DFT results

orthorhombic titanium orthosilicate (TiSiO4) (No. 26) by SevenNet-l3i5 (machine-learned potential) -> lowest ω_opt(Γ) (< 0 if imaginary) 35.16 1/cm
Ta2BP (R-3m), (11-20) surface, 5.0 Å film by PBEsol -> density of electronic states g(E) within roughly 0.2 eV on either side of the Fermi level 0.603 states/eV per atom
Mo2C (Pbcn), (010) surface, 12.1 Å film by optB88-vdW -> work function 4.45 eV; vs experimental value: Mo2C (phase not stated): work function = 4.74 eV
tetragonal strontium gallium tantalate (Sr2GaTaO6) (No. 87), Cl incorporated on the O sublattice (Cl_O) (6-fold site), sublattice concentration 1/24 by r2SCAN (remark: doubtful: it includes the strain energy of another functional's geometry) -> substitution energy 5.84 eV
Pb3HgSeTe3 (Amm2) by MACE-MPA-0 (machine-learned potential) -> enthalpy of formation -0.36 eV/atom
orthorhombic TaTiSi4 (No. 22), (110) surface, 4.1 Å thick by PBEsol -> surface formation energy 2.19 J/m2
trigonal ReMoS3Se (No. 156), As incorporated on the Se sublattice (As_Se), sublattice concentration 1/4 by PBE+rVV10L (remark: doubtful: the cells may differ in a second way, such as a distortion that only some of them made, so their differences needn't come from the stated change) -> density of electronic states g(E) within roughly 0.4 eV on either side of the Fermi level 0.266 states/eV per atom
GeSi2C2Sn (P3m1), Al substituting for Si (site 2 of 4), 1 in 12 by PBE -> density of electronic states g(E) within roughly 0.4 eV on either side of the Fermi level 0.133 states/eV per atom
perovskite potassium magnesium trifluoride by PBEsol -> mean electronic dielectric constant ε_∞ 2.097, direction-averaged n(0) 1.448, double refraction (n_e − n_o) 0.000; vs experimental value: electronic permittivity = 2.04 (cubic perovskite), refractive index = 1.404 (powder, at 589 nm, grain immersion)
tetragonal tantalum monophosphide (TaP) (No. 109) by PET-OMAD-S (machine-learned potential) -> enthalpy of formation -1.03 eV/atom
TaMnSi4 (C2/m) by PBE -> magnetic moment per atom 0.11 Bohr magnetons per atom
monoclinic hafnium titanate (HfTiO4) (No. 12) by PBE -> volume 13.0 Å³/atom